1. IrCoSi4 [R-3m]: r2SCAN crystal density 7.257 g/cm³, mean distance to the closest neighbouring atom 2.332 Å, lattice parameter a 3.844 Å, unit cell dimension c 38.99 Å, average Ir-site bond length (8 nearest neighbors) 2.452 Å
2. Ta2Rh2GaAl [P-6m2]: r2SCAN DOS near EF (about ±0.2 eV) 0.498 states/eV per atom
3. ZrNbNi2Si4 [P4mm]: revTPSS DOS near EF (about ±0.2 eV) 0.704 states/eV per atom
4. MnFeGe2 [P4/mmm], -2.25% biaxial (100) strain at constant perpendicular cell length: LDA net spin moment 0.11 μ_B/atom
5. Ru3Ir2Co2 [R-3m]: MACE-MPA-0 (machine-learned potential) enthalpy of formation 0.12 eV/atom
6. CuNbO3 [P21/c], under biaxial strain of +2% in the (001) plane: r2SCAN median of the energy distribution of optical transitions 3.305 eV, E_strain 5.699 meV atom⁻¹, average in-plane stress (tensile positive) 4.160 GPa
7. CsRb3P2Br10 [Pmm2], under 1.5 GPa pressure: r2SCAN (remark: doubtful) average electron effective mass 0.56 m_e
8. Cd2Ge3O8 [C2/m], +2.4% uniaxial deformation along [100], cell otherwise fixed: PBEsol average electron effective mass 0.22 m_e
9. Ni2Fe3Co2 [Imm2]: PBEsol DOS near EF (about ±0.2 eV) 0.828 states/eV per atom, DOS spin polarization near EF -55.18 %, max. atomic spin moment ms 2.603 μB
10. InSbS2 [P4/mmm]: PBEsol frequency of the lowest Γ-point optical mode (negative values denote imaginary frequencies) 49.51 cm^-1
11. wurtzite-derived Mg2PN3, ε_[010] = +1.2%, uniaxial: PBEsol V/N 10.8 Å3/atom [observed: unstrained Mg2PN3 (Cmc21): volume = 10.87 Å³/atom (diffraction)]
12. Ta2TiSiC4 [P3m1], P3m1 order with 30% unlike pairs: v2-sregTM DOS near EF (about ±0.4 eV) 0.353 states/eV per atom
13. LaPdAl5 [P4/mmm]: PBEsol V/N 19.2 Å3/atom
14. V4Mo3Ir2 [P-3m1], under 8 GPa pressure: r2SCAN DOS near EF (about ±0.2 eV) 0.837 states/eV per atom
15. AgIn3Sb3 [I4mm]: mBEEF DOS near EF (about ±0.2 eV) 0.475 states/eV per atom
16. WSn3S4Se4 [Pm]: r2SCAN+rVV10 average W-site bond length (6 nearest neighbors) 2.499 Å
17. Rb3KCa2Pb2 [Pm], +1.5% biaxial strain in the (100) plane: PBEsol E_strain 0.928 meV atom⁻¹, average in-plane stress (tensile positive) 0.226 GPa
18. In2Al5Sb6As [R3m], under biaxial strain of -4.5% in the (0001) plane: HSE06 calculated direct gap Eg,dir 0.626 eV, E_strain 47.98 meV atom⁻¹, average in-plane stress (tensile positive) -6.047 GPa
19. NbCo2Ag [Fm-3m]: TM DOS near EF (about ±0.2 eV) 0.433 states/eV per atom, average electron speed at the Fermi level 3.169 10⁵ m/s
20. Ge2H4O2SSe [Pc], under 4 GPa pressure: HSE06+D3 calculated energy band gap 3.35 eV
21. C4H12Br4CuN2 [C2/c], at 9 GPa: HISS net spin moment 0.04 μ_B/atom
22. C14H4Te12 [P-1]: HSE06+D3(BJ) calculated direct gap Eg,dir 0.931 eV
23. MgSc2HfO6 [R-3]: r2SCAN crystal density 5.369 g/cm³, mean distance to the closest neighbouring atom 2.066 Å, lattice parameter a 5.395 Å, unit cell dimension c 14.31 Å, average Sc-site bond length (3 nearest neighbors) 2.058 Å
24. ZrTiFe2Ir2Al2 [P-4m2]: RPA@r2SCAN enthalpy of formation -0.74 eV/atom
25. C2H4Sb4 [Cc]: r2SCAN+D3(BJ)+SOC calculated direct gap Eg,dir 1.473 eV
26. Pb3Au2Zn2P4 [P-3m1]: PBEsol enthalpy of formation -0.07 eV/atom
27. Pt6Mn5Ru [C2/m]: PBEsol (remark: not the ground state) V/N 14.1 Å3/atom
28. Mg4ZnTe5 [R3m]: sX-LDA calculated energy band gap 2.25 eV
29. Ga4Al3Sb2As5 [Imm2]: LDA harmonic mean of the directional hole effective masses 0.098 m_e
30. Co3GeSi [Cmcm]: LDA (VWN) DOS near EF (about ±0.2 eV) 0.817 states/eV per atom, DOS spin polarization near EF -13.68 %, max. atomic spin moment ms 0.424 μB
31. Zr2TiWSi4 [Pm], under biaxial strain of +1.5% in the (001) plane: PBEsol DOS near EF (about ±0.2 eV) 0.583 states/eV per atom, E_strain 6.190 meV atom⁻¹, average in-plane stress (tensile positive) 4.049 GPa
32. NiGe3S4 [Pmmm]: PBEsol+DMFT maximum long-time d-shell magnetic moment in the paramagnetic phase 0.576 μB, max. d-shell μ_inst 1.067 μB, quasiparticle mass renormalisation 2.036